Computed values

With DFT (r2SCAN), we obtain for orthorhombic BiSI(0 1 0) surface in Pnma (8.3 Å thick) a calculated smallest direct gap of 2.456 eV. Experiment gives bulk BiSI (Pnma) a smallest direct gap of 1.63 eV (room-temperature photoluminescence peak).